DFT results

Within WC, ordered Y₂Se₀.₅S₂.₅ [No. 8] (remark: doubtful: it includes the strain energy of another functional's geometry) is found to have an alloy formation enthalpy from the C2/m parent compounds Y₂Se₃ and Y₂S₃ of -1.893 meV atom⁻¹.
BaFeRuO6 [P312] was studied in WC (remark: doubtful), where its magnetic moment equals 0.01 μB per atom.
Within HSE06 hybrid DFT, AuLiCuPSe₄ [No. 82] is found to have an electron effective mass of 0.17 m₀.
Na₂LiInBr₂Cl₄ [No. 1] (ε = +1.6% along [100], all other strain components zero) was studied in HSE06 hybrid DFT, where its calculated band gap equals 4.61 eV.
Within PET-OMAD-S (machine-learned potential), CsRbKIrBr₆ [No. 216] is found to have a shear modulus (VRH average) of 5.51 GPa, a Hill Young's modulus EH of 15.05 GPa, a frequency of the highest optical mode at Γ in the computed cell of 233.8 cm⁻¹ and an isotropic Poisson ratio (VRH) of 0.365.
Within DD-r²SCANH, Mg₂Ga₂S₃Te₂ [No. 164] (in the unit cell of Mg₂Al₂S₃Te₂) is found to have a calculated band gap of 2.38 eV.
CdLaZnIn₂ [No. 119] was studied in HISS+SOC, where its density of states within about 0.2 eV of the Fermi energy equals 0.210 states/eV per atom.
Within r²SCAN+D3(BJ), ZnInAsSe [No. 160] (remark: doubtful: it includes the strain energy of another functional's geometry) is found to have an E_f of -0.55 eV atom⁻¹.
CsCuC₂ [No. 131] was studied in DFT (PBEsol) (remark: doubtful: two programs disagree under PBEsol), where its lowest zone-centre optic mode frequency (negative when imaginary) equals 28.46 cm⁻¹.
Within PET-OMAD-S (machine-learned potential), TaNbAs₂P₂ [No. 8] is found to have an E_f of -0.65 eV atom⁻¹.
Within AM05, PdAu₃Zn₄ [No. 123] is found to have a density of states within about 0.2 eV of the Fermi energy of 0.278 states/eV per atom.
Within MACE-MPA-0 (machine-learned potential), SrCO₃ [No. 11] is found to have an E_f of -2.46 eV atom⁻¹. As measured, SrCO3 (Pnma) has a formation enthalpy of -1220.1 kJ/mol (298 K).
Within r2SCAN meta-GGA, Hf4GeC2S [P-6m2] is found to have a density of states within about 0.2 eV of the Fermi energy of 0.335 states/eV per atom.
Within HISS, LuSi [Cmcm] is found to have a mean atomic volume of 19.9 Å³/atom.
MgBePH [P3m1] was studied in HSEsol, where its calculated band gap equals 0.00 eV.
ZnTe [P6422] was studied in HSE06 hybrid DFT (remark: without LO-TO splitting), where its top zone-centre optical mode equals 191 cm⁻¹. As measured, ZnTe (zinc blende, F-43m) has a highest zone-centre phonon of 177 cm⁻¹ (single crystal, 300 K, off-resonance Raman).
Within r2SCAN meta-GGA, Lu2Tl2SSe3 [P3m1] is found to have a calculated direct band gap of 2.663 eV.
CaTaIr₂Al [No. 119] (in the unit cell of CaZrIr₂Al) was studied in HSE12s, where its density of states within about 0.2 eV of the Fermi energy equals 0.502 states/eV per atom.
Within r²SCAN+D4, Cd₂InPN₄ [No. 31] is found to have an electron effective mass of 0.19 m₀.
Al₂NP [No. 156] ((112̄0) plane strained biaxially by +1.6%) was studied in r2SCAN meta-GGA, where its out-of-plane strain ε⊥ for the (112̄0) orientation equals -0.957 %.
In2Al2P3As [Cmm2] was studied in DFT-LDA, where its mean atomic volume equals 22.9 Å³/atom.
Within HISS, TaFeRh₂ [No. 123] (remark: doubtful: it relaxed to a cell whose proportions differ from the given one's by over 8%) is found to have a magnetic moment of 0.73 μB per atom.
Mo3TiC2Sn2 [P3m1] was studied in PET-OMAD-S (machine-learned potential), where its lowest zone-centre optic mode frequency (negative when imaginary) equals 62.98 cm⁻¹.
ordered Mg₀.₇₅Cd₀.₂₅O [No. 47] was studied in r²SCAN+D3(BJ), where its static dielectric constant equals 15.2.